[HSE06 hybrid DFT] CaMg2La (Immm): computed band gap = 0.00 eV
[DFT-LDA] InAl4As4Sb (I-4m2): formation energy = -0.36 eV per atom
[BEEF-vdW] Cu2CdSnSe3Te (Cm, no. 8), -1% (010) biaxial strain (remark: without LO-TO splitting): highest zone-center phonon frequency = 205 cm⁻¹
[DFT (PBEsol)] ordered Fr3SI0.5Br0.5 (P-6m2, no. 187) (remark: without LO-TO splitting): highest zone-center phonon frequency = 218 cm⁻¹
[r2SCAN+D3(BJ)] Hf2SiS6 (P-31m): formation energy = -1.41 eV per atom
[DFT (PBEsol)] SnSb3 (R-3m, no. 166) (remark: without LO-TO splitting): highest zone-center phonon frequency = 131 cm⁻¹
[v2-sregTM] InAl5P6 (R3, no. 146): hole mass (harmonic mean over directions) = 0.440 m_e
[HSE12s] YZrZnCd (I4/mmm, no. 139): volume = 22.4 Å³ per atom
[MS-PBEl] MoN (molybdenum mononitride) (P6_3/mmc, no. 194), +2.4% (11-20) biaxial strain: density of states within about 0.2 eV of the Fermi level = 0.375 states/eV per atom, energy relative to the unstrained cell = 26.08 meV/atom, mean in-plane stress, positive in tension = 17.15 GPa
[vdW-DF-C09] BaMn2Sb2 (I4/mmm, no. 139), +3% axial strain in the [100] direction (remark: not the ground state): net magnetic moment = 1.44 μB per atom
[r2SCAN meta-GGA] LaSc3 (P-6m2, no. 187): lattice constant a = 3.437 Å, lattice constant c = 10.82 Å, density = 4.106 g/cm³, mean distance to the nearest neighbour = 3.258 Å
[r2SCAN+D3(BJ)-ATM] GeZrSnO6 (Cm, no. 8): mean electron effective mass = 0.44 electron masses
[SCAN] C54 titanium digermanide, -1.5% axial strain in the [001] direction: volume = 15.5 Å³ per atom [measured: unstrained TiGe2 (Fddd): volume = 15.97 Å³/atom (diffraction)]
[DFT (PBEsol)] TiMoGe2Si2 (C2, no. 5): longitudinal speed of sound in a polycrystal = 6.810 km/s, transverse speed of sound in a polycrystal = 4.066 km/s, elastic Debye temperature = 551.4 K
[AM05] Ti5Ru (P4/mmm): density of states within about 0.2 eV of the Fermi level = 1.371 states/eV per atom
[r2SCAN meta-GGA] CuAl (Pmma, no. 51): density = 5.790 g/cm³, mean distance to the nearest neighbour = 2.570 Å, lattice constant a = 4.263 Å, lattice constant b = 2.725 Å, lattice constant c = 4.470 Å, mean distance from the Cu site to its 12 nearest neighbours = 2.637 Å [measured: CuAl (body-centered orthorhombic): density = 5.13 g/cm³]